DFT results

Formula, Space group, Case, Functional, Remark, Result, measured
CoWP2, "P6_3/mmc, hexagonal", -, DFT-PBEsol, -, ab-plane electron-phonon resistivity at 300 K 30.16 μΩ·cm; phonon-limited resistivity along the c axis at 300 K 20.62 μΩ·cm; electron-phonon mass enhancement parameter λ 0.452; 300 K electron mean free path 5.035 nm, -
Pb6CdS7, "I4/mmm, tetragonal", -, DFT-PBEsol, -, atomic volume 25 Å^3/atom, -
Tl2SnCd2Te4, "C2/m, monoclinic", -, MS0, doubtful, effective mass of electrons 0.17 m_e, -
RbPbSbBr4Cl2, "C2, monoclinic", -, vdW-DF3-opt1, -, E_form -1.3 eV/atom, -
NbVAu2, P4/mmm, +1.5% biaxial strain in the (110) plane, HSE03, without LO-TO splitting, highest optical phonon frequency at Γ 199 cm⁻¹, -
KHBrI, "Pm, monoclinic", -, DFT (r2SCAN), -, effective mass of electrons 0.39 m_e, -
Cu3Sn, "I4/mmm, tetragonal", -, HSE12, -, atomic volume 14 Å^3/atom, "Cu3Sn (Cmcm): volume 14.28 Å³/atom (293 K, diffraction)"
CuIn2AsTe2, "I-4m2, tetragonal", -, BEEF-vdW, -, Hill-averaged shear modulus GH 19.45 GPa; isotropic Young's modulus in the Voigt–Reuss–Hill (VRH) scheme 50.35 GPa; single-crystal elastic constant C11 71.17 GPa; single-crystal elastic constant C12 19.06 GPa; single-crystal elastic constant C13 32.30 GPa; single-crystal elastic constant C33 57.54 GPa, -
Ba4Sr6PdPt, "C2/m, monoclinic", -, SOGGA, doubtful: it includes the strain energy of another functional's geometry, E_form -0.2 eV/atom, -
WTiS2Se2, R3m, on the lattice of WSnS2Se2, hybrid DFT (HSE06), -, density of states within about 0.2 eV of the Fermi energy 0.236 states/eV per atom, -
ordered Cs1.5Rb0.5Te, "P-4m2, tetragonal", -, DFT (r2SCAN), -, hole effective mass (harmonic mean over directions) 2.075 m_e, -
LaYMn2Co2Sb4, "C222, orthorhombic", -, DFT-PBEsol, -, ρ 7.764 g cm⁻³; average nearest-neighbor distance ⟨dNN⟩ 2.673 angstrom; cell parameter a 6.055 angstrom; b-axis length 10.99 angstrom; unit-cell edge length c 6.059 angstrom; avg. NN distance at the Sb site (4 neighbors) 2.507 angstrom, -
CaPd7, "Fm-3m, cubic", -, SevenNet-l3i5 (machine-learned potential), -, lowest ω_opt(Γ) (< 0 if imaginary) 83.76 cm⁻¹, -
Al2Se5, "I4/m, tetragonal", -, DFT (r2SCAN), -, effective mass of electrons 0.66 m_e, -
Al5P2AsSb2, R3m, -2% biaxial strain in the (0001) plane, DFT (r2SCAN), without LO-TO splitting, highest optical phonon frequency at Γ 454 cm⁻¹, -
Ba4P2FBr, "P2/m, monoclinic", -, DFT-PBEsol, -, E_form -1.8 eV/atom, -